Computed values

formula & space group & system & theory & remark & cell volume per atom [Å³/atom] & measured \\
\hline
Zn4InGaO7 & P63/mmc & -2.4% biaxial strain in the (0001) plane & MACE-MPA-0 (machine-learned potential) & - & 12.0 & - \\
Pt₂Cu & I4/mmm & - & LDA & - & 13.5 & - \\
MnAl₂Pd₉ & P-3m1 & - & BEEF-vdW & - & 15.3 & - \\
CGe2Si5 & I-42m & - & AM05 & - & 17.7 & - \\
TiV₂C₂ & R-3m & - & r²SCAN+rVV10+SOC & - & 10.5 & - \\
NiPt₄ & C2/m & - & HSE06 & doubtful & 14.6 & - \\
CuZnBi & Cmcm & - & rVV10 & - & 21.1 & - \\
SrTiPt2Ga & I-4m2 & -1.5% biaxial strain in the (001) plane & HISS & - & 19.8 & - \\
Zr3VO & Pm-3m & - & PET-OMat-S (machine-learned potential) & - & 18.0 & - \\
In₄NPAs₂ & R3m & +2% uniaxial deformation along [1-100] & HSE06 & - & 24.5 & - \\
Rb₃Sc₂AlSb₃H₃ & R3 & - & GAM & - & 31.7 & - \\
AgYSSe & R3m & - & HISS & - & 22.9 & - \\
orthorhombic WP & - & (001) biaxial strain, ε = +4.5% & PBEsol & - & 15.0 & unstrained WP (Pnma): volume 14.39 Å³/atom (diffraction) \\
Au₃Ag₂ & C2/m & - & r²SCAN+rVV10 & - & 17.1 & - \\
CdIr2Sn2 & P-3m1 & - & MS0 & - & 19.0 & - \\
ScCo₂B₂ & Fddd & - & SevenNet-l3i5 (machine-learned potential) & doubtful: it relaxed to a cell whose proportions differ from the given one's by over 8% & 11.3 & - \\
Hf₃Al₂B₄ & R32 & +0.8% uniaxial deformation along [1-100] & BEEF-vdW & - & 12.5 & - \\
Na₂LiPO₄ & I-42m & - & PBEsol & - & 12.2 & - \\
BaNiSn₂ & R-3m & - & GAM & - & 28.9 & - \\
CdIn₂GeSb₄ & I-42m & - & PBEsol & - & 32.8 & - \\
Co₂PdSn₄ & R-3m & - & r2SCAN & - & 18.8 & - \\
AgInBr4 & I-4 & at 3 GPa & PBEsol & - & 27.6 & - \\
Li₃Te & Pm-3m & - & TM & - & 17.5 & - \\
Ti₂W & I4/mmm & - & MACE-MPA-0 (machine-learned potential) & - & 16.8 & - \\
PtAu & P63/mmc & - & LDA & - & 15.8 & - \\
BaSr₂NiO₄ & C2/c & under 5 GPa & HSE06 & - & 15.6 & - \\
ordered CaAuAs₀.₅P₀.₅ & Cm & - & PET-OMAD-S (machine-learned potential) & - & 21.3 & - \\
ordered Ru₂CS₀.₅Se₀.₅ & P-6m2 & - & vdW-DF2 & - & 14.3 & - \\
Ca₃MgAg₂ & P4/mmm & - & r²SCAN+SOC & - & 27.1 & - \\
TiNbGe & Pmmn & - & r2SCAN & - & 17.0 & - \\
SrHfPt & P4/nmm & - & PBEsol & - & 26.4 & - \\
Ni₄BC & P4/mmm & - & vdW-DF-cx & - & 9.1 & - \\